At the DFT-r2SCAN level, LaBiRuAlO₆ [R3] (pressure: 3 GPa) shows a unit-cell parameter a of 5.565 Å, a c-axis lattice parameter of 12.87 Å, a ρ_calc of 8.254 g cm⁻³, a mean nearest-neighbour (NN) spacing of 2.009 Å and a ΔV/V of -1.594 %.

According to DFT-r2SCAN, MgIn3 [I4/mmm] (remark: without LO-TO splitting) has a top zone-centre optical mode of 161 cm-1.

At the DFT-PBEsol level, Hf₂HgI₂Br₂ [C2/m] (lattice fixed to that of Ti₂HgI₂Br₂) (remark: without LO-TO splitting) shows a top zone-centre optical mode of 201 cm-1.

According to DFT-HSE06, CdAlSbSe [R3m] (under biaxial strain of -1% in the (0001) plane) has a relative change in the (0001) interplanar spacing of 0.623 %.

According to DFT-PBEsol, Zr₂MoSi₆ [C222] has a bulk elastic modulus of 162 GPa.

At the HSE06+BSE level, LaYGeMoO₈ [I-4] (remark: doubtful) shows an EB of the lowest-lying direct exciton of 1.044 eV and an index of refraction n at a wavelength of 589 nm accounting for electron-hole attraction of 2.120.

At the DFT-HSE06 level, LaAlBr₆ [Fm-3m] shows an effective mass of electrons of 0.38 m0.

At the DFT (LDA) level, CuInSiTe₄ [I-4] shows a volume per atom of 30 Å³ per atom.

At the PET-MAD-S 1.6 (machine-learned potential) level, CdIn2SiO6 [R-3] shows a C44 of 59.18 GPa, a νH of 0.296, an isotropic aggregate VP of 6.291 km/s, an isotropic aggregate VS of 3.387 km/s and a ΘD (elastic) of 500.4 K.

At the rVV10 level, ordered Si₀.₅Ge₀.₅Cl₂ [Pmn2₁] shows a lowest zone-center optical phonon frequency (negative if imaginary) of 18.22 cm-1.

According to r2SCAN+D3(BJ), beta-gallium(II) sulfide has a volume per atom of 22 Å³ per atom. In the lab, it shows a volume of 21.57 Å³/atom (diffraction).

According to PET-OMAD-S (machine-learned potential), InGa₃Al₂Sb₆ [Pmm2] has a bulk elastic modulus of 48 GPa.